Computed values

## Cd₂Mn₃O₈ (space group C2/m)
DFT (PBEsol) results
V/N: 11.1 Å3/atom
experimental value: volume 11.22 Å³/atom (diffraction)

## Ru₃Ir (space group Imm2), -0.8% (100) biaxial strain
CHGNet 0.3.0 (machine-learned potential) results
V/N: 14.0 Å3/atom

## WAlN₂ (space group P3m1), -1.5% (0001) biaxial strain
DFT (r2SCAN) results
N(E) within ~0.2 eV of EF: 0.648 states/eV per atom
avg. Fermi velocity vF: 2.427 10⁵ m/s

## Si₃Ge₅ (space group Pmm2)
PET-OMat-S (machine-learned potential) results
V/N: 22.4 Å3/atom

## Ta₃Mo₂CrN₆ (space group C2/m)
DFT (PBE) results
N(E) within ~0.4 eV of EF: 0.389 states/eV per atom

## MoSSe (space group P6̄m2)
GFN1-xTB (tight binding) results
remark: doubtful: it relaxed to a cell whose proportions differ from the given one's by over 8%
V/N: 19.0 Å3/atom

## CoAg (space group P-6m2), -1.2% uniaxial strain along [11-20]
SevenNet-0 (machine-learned potential) results
V/N: 14.5 Å3/atom

## CdZn₉ (space group Amm2)
WC results
remark: doubtful: the k-mesh, or the interpolation on it, may be too coarse
N(E) within ~0.2 eV of EF: 0.235 states/eV per atom

## MgSc₂GeO₆ (space group P2₁/c), at 15 GPa
DFT (r2SCAN) results
lattice constant a: 4.905 Å
lattice parameter b: 5.258 Å
cell parameter along the c axis: 8.690 Å
ρ: 5.051 g/cm³
⟨dNN⟩: 1.904 Å
minimum first-shell coordination distance d_min of O: 1.842 Å

## MgSnS₂ (space group P6̄m2)
MACE-MPA-0 (machine-learned potential) results
remark: doubtful: it includes the strain energy of another functional's geometry
E_f: -0.71 eV/atom

## beta-tin Si, +1.2% uniaxial strain parallel to [110]
DFT (PBEsol) results
V/N: 15.1 Å3/atom
experimental value: unstrained Si (Fd-3m): volume 20.02 Å³/atom (diffraction)

## CeFeIrP₂ (space group I4̄m2)
DFT (PBE) results
remark: doubtful
cell parameter along the c axis: 10.65 Å

## In₃GaN₄ (space group P4̄3m)
MACE-MPA-0 (machine-learned potential) results
remark: without LO-TO splitting
highest Γ-point phonon frequency: 585 cm^-1

## CoCu (space group P6̄m2), +0.75% (101̄0) biaxial strain
DFT (PBE) results
net magnetic moment μ: 0.81 μB per atom

## NaCl-type YAs, at 3 GPa
DFT (PBE) results
N(E) within ~0.2 eV of EF: 0.113 states/eV per atom

## PbO, isolated sheet
DFT (LDA) results
E_vac − E_VBM: 5.00 eV

## WMoO₆ (space group P4/mmm)
revPBE results
V/N: 14.1 Å3/atom

## orthorhombic FeS₂, -1% (001) biaxial strain
PET-MAD-S 1.6 (machine-learned potential) results
V/N: 13.3 Å3/atom
experimental value: unstrained FeS2 (Pnnm): volume 13.61 Å³/atom (diffraction)

## CuIn₅Se₈ (space group P4̄2m), +1% (001) biaxial strain
PET-OMAD-S (machine-learned potential) results
V/N: 27.4 Å3/atom

## KMnCu2F7 (space group C2/m)
PBE+U results
E_f: -2.37 eV/atom

## B2 RuAl, +2.4% uniaxial strain parallel to [110]
DFT (PBE) results
frequency of the lowest Γ-point optical mode (negative values denote imaginary frequencies): 283.0 cm^-1

## LuGaN₂ (space group R3̄m)
DFT (PBEsol) results
ρ: 10.13 g/cm³
⟨dNN⟩: 2.215 Å
lattice constant a: 3.209 Å
cell parameter along the c axis: 15.03 Å
avg. NN distance at the Lu site (6 neighbors): 2.283 Å

## FeNbS4 (space group P-6m2), +1.5% biaxial strain in the (0001) plane
rev-vdW-DF2 results
net magnetic moment μ: 0.25 μB per atom

## L12 Ni₃Ge
vdW-DF2 results
frequency of the lowest Γ-point optical mode (negative values denote imaginary frequencies): 160.0 cm^-1